Calculations on GeSi2 (Imm2, No. 44) (+0.8% (001) biaxial strain) with LDA yield a calculated band gap of 0.4 eV.
Calculations on PbCaHf2O6 (P4/mmm) with LDA (remark: without LO-TO splitting) yield a top optical phonon of 833 cm-1.
With rigid-ion Morse (force field), we obtain for rutile stannic oxide a volume of 12 Å³/atom. When it is measured, the volume is 11.91 Å³/atom (diffraction).
Calculations on GaAlBN3 (P3m1) (at 7.5 GPa) with GGA-PBEsol yield a hole mass (harmonic mean over directions) of 0.588 m_e.
Calculations on B2 AlRu (Pm-3m, No. 221) with GGA-PBEsol yield a density of states within about 0.2 eV of the Fermi level of 0.779 states/eV per atom and a mean Fermi velocity of 5.674 10⁵ m/s.
Calculations on RbI (P63/mmc) (at 1 GPa, started as wurtzite) with GW (G0W0 from PBE) yield a calculated band gap of 6.0 eV. When RbI (rocksalt, Fm-3m) at ambient pressure is measured, the band gap is 6.1 eV.
With MACE-MPA-0+D3(BJ) (machine-learned potential), we obtain for Cd3Br4Cl2 (P-1, No. 2) (-1.2% (100) biaxial strain) an energy relative to the unstrained cell of 1.460 meV/atom and a mean in-plane stress, positive in tension of -0.723 GPa.
Calculations on Zn6S5Se (P3m1, No. 156) with GGA-PBEsol yield a volume of 20 Å³/atom.